When LuTaO4 (lutetium tantalate) (P1) is calculated with MACE-MPA-0 (machine-learned potential), the bulk modulus is 149 GPa.
When Hg2ZnTe3 (C2) is calculated with PBEsol, the bulk modulus is 35 GPa.
When Pd (palladium) (Fm-3m) is calculated with LDA, the bulk modulus is 232 GPa. Experiment gives Pd (Fm-3m) a bulk modulus of 187 GPa (fcc).
We ran PET-OMat-S (machine-learned potential) on Mg2CdZnTe4 (Pm) and found that its bulk modulus is 36 GPa.
When rock-salt niobium carbide is calculated with PBEsol, the bulk modulus is 323 GPa. Experimentally, it has a bulk modulus of 300 GPa (room-temperature experiment of Brown et al. 1966).
When CoFeB (Ima2) is calculated with MACE-MPA-0 (machine-learned potential), the bulk modulus is 240 GPa.
We ran PET-MAD-S 1.6 (machine-learned potential) on Zr3Mo3Bi2 (R32) and found that its bulk modulus is 147 GPa.
We ran PET-OMat-S (machine-learned potential) on Mg2RuRhNi4C2 (I4/mmm) and found that its bulk modulus is 183 GPa.